Simulation summary

## GeS, nanosheet, ε_biax = +1.5% in plane
HSE06@PBE results
theoretical smallest direct gap: 2.113 eV

## defect chalcopyrite ZnIn₂Te₄
HSE06@PBE results
theoretical band gap E_g: 1.4 eV
expt.: band gap = 1.4 eV (roughly, a direct gap, at an unstated temperature, by optical absorption)

## CsCl-type CsI (Pm-3m), at 8 GPa
PBEsol+D3(BJ) results
CBM effective mass: 0.37 m_0
expt.: CsI (CsCl type, Pm-3m) at ambient pressure: electron mass = 0.42 m_e (band mass, not polaron mass)

## Nb4AsP3 (C2), +1.2% uniaxial strain along [010]
PET-OMat-S (machine-learned potential) results
cell volume per atom: 17 Å³ per atom

## Sm2YCdZn4 (R-3m), -3% uniaxial strain along [0001]
PET-OMat-S (machine-learned potential) results
strain energy: 5.612 meV atom⁻¹
uniaxial stress σ (positive in tension): -2.760 GPa

## Li₃Mn₂Ni₅O₁₂ (C2)
DFT-r2SCAN results
total magnetic moment per atom: 0.6 μ_B/atom

## Rb₂Au₂I₅Cl (Cm), ε_biax = -3% in the (100) plane, all other strains zero
DFT-r2SCAN results
remark: doubtful
m_h* (harmonic average over directions): 0.260 m_0

## IrAgO₃ (Fd3̄m)
DFT-r2SCAN results
DOS within ~0.4 eV of E_F: 0.607 states/eV per atom

## SnSiO4 (Pc)
DFT (LDA) results
remark: doubtful
m_h* (harmonic average over directions): 4.810 m_0

## BaSrF₄ (P4/mmm)
DFT-PBEsol results
CBM effective mass: 0.53 m_0

## Ge₃Si₃N₈ (C2), ε_biax = +2.4% in the (010) plane, all other strains zero
DFT-PBE results
strain energy: 17.49 meV atom⁻¹
mean in-plane stress (negative in compression): 10.69 GPa

## CdMn₂O₄ (Fddd)
MACE-MPA-0 (machine-learned potential) results
remark: doubtful
modulus of rigidity (Hill average): 41.54 GPa
VRH Young's modulus: 111.5 GPa
Poisson's ratio (Hill): 0.343
polycrystalline longitudinal elastic wave velocity v_l: 5.678 km/s
transverse elastic wave velocity in the polycrystal: 2.779 km/s
θ_D from elastic constants: 399.1 K